ordered Mg₀.₅Cd₀.₅O (space group R3m); vdW-DF3-opt2; calculated minimum direct energy gap 0.756 eV
Na2CuAsS4 (space group I-42m); DFT (LDA); calculated bandgap 0.66 eV
MnRuAuAl (space group F4̄3m); AM05; N(E) within ~0.2 eV of EF 0.541 states/eV per atom; average band velocity magnitude at EF 4.174 10⁵ m/s; near-EF spin polarization -26.09 %; maximum local spin moment 3.509 Bohr magnetons
HgIn₄Sb₄S (space group R3m); DFT-r2SCAN; formation enthalpy -0.24 eV atom⁻¹
HfAuCu4 (space group F-43m), at 8 GPa; DFT-r2SCAN; lowest optical phonon frequency at Γ (imaginary shown as negative) 115.2 cm^-1
tetragonal ZrO₂, under 5 GPa pressure; DD-RSH-CAM; calculated bandgap 6.68 eV; vs experimental value: ZrO2 (tetragonal, P42/nmc) at ambient pressure: band gap = 5.8 eV
HfTiGe (space group Ima2); r2SCAN+rVV10; V/N 17.6 Å³/atom
MgAu2F8 (space group C2/m); optB88-vdW (remark: without LO-TO splitting); highest Γ-point phonon frequency 572 cm^-1
HfGaAl2 (space group I4/mmm); DFT-r2SCAN; ρ(300 K) 9.9 uOhm cm
Sc₃AsS₂Se₄ (space group Cm), +0.75% strain applied along the [010] axis; r2SCAN+D3(BJ); lowest optical phonon frequency at Γ (imaginary shown as negative) 63.48 cm^-1
LuTaO4 (space group Cmcm); r2SCAN+D3(BJ)-ATM; lowest optical phonon frequency at Γ (imaginary shown as negative) 88.47 cm^-1; average electronic part of the relative permittivity 3.436; mean long-wavelength refractive index 1.854; vs experimental value: LuTaO4 (M'-type fergusonite, P2/a, P2/c): electronic permittivity = 4.18 (ceramic, 300 K, infrared reflectivity fit)
BaSrSn₂Se₄ (space group P2/m); evGW0@r2SCAN; calculated bandgap 1.64 eV
V2MoWO10 (space group P-4); HSE06+D3(BJ) (remark: not the ground state); V/N 13.1 Å³/atom
NbAsS (space group Immm); DFT-HSE06; calculated bandgap 0.00 eV
NbFe₂ (space group I4/mmm); DFT-PBEsol; Poisson's ratio from the Hill-averaged bulk and shear moduli 0.344; longitudinal wave velocity of the polycrystalline aggregate 5.925 km/s; S-wave velocity of the polycrystalline material 2.890 km/s; θD^el 410.0 K
HfZr₃Ta₂Nb₂Ge₄ (space group C2); DFT-HSE06; N(E) within ~0.4 eV of EF 0.390 states/eV per atom; energy relative to the composition-weighted average of Zr₂TaNbGe₂ and Hf₂TaNbGe₂ in their Immm forms 0.202 meV atom⁻¹
Pb3O4 (space group Pbam), +1.5% biaxial strain in the (100) plane, other dimensions held; PET-OMat-S (machine-learned potential); ΔE vs. the undeformed cell 3.075 meV atom⁻¹; mean biaxial stress (tension positive) 1.745 GPa
Sr₂TlInBr₂Cl₄ (space group P1); DFT-HSE06; calculated bandgap 4.39 eV
In₂AlNAs₂ (space group P3m1); DFT-r2SCAN; calculated bandgap 0.00 eV
Pt₂Ni₂GeSi (space group P4mm); rev-vdW-DF2; V/N 13.3 Å³/atom
ordered Cs₁.₅Rb₀.₅Te (space group P4̄m2), under biaxial strain of +1.5% in the (001) plane; PET-OMat-S (machine-learned potential); ΔE vs. the undeformed cell 1.570 meV atom⁻¹; mean biaxial stress (tension positive) 0.278 GPa
MgPtSi (space group F4̄3m); DFT-r2SCAN; formation enthalpy -0.64 eV atom⁻¹
Cs₃LaIn₂S₆ (space group Cm); PET-OMat-S (machine-learned potential) (remark: without LO-TO splitting); highest Γ-point phonon frequency 259 cm^-1
BSi₂P (space group I4̄2d), under 8 GPa pressure; PET-OMAD-S (machine-learned potential); average lattice thermal conductivity at room temperature 125.5 W/(m·K); in-plane (⊥ c) lattice thermal conductivity at room temperature 128.2 W/(m·K); c-axis component of the lattice thermal conductivity tensor at room temperature 120.1 W/(m·K); orientation-averaged phonon thermal conductivity at room temperature for isotopically pure material 134.8 W/(m·K)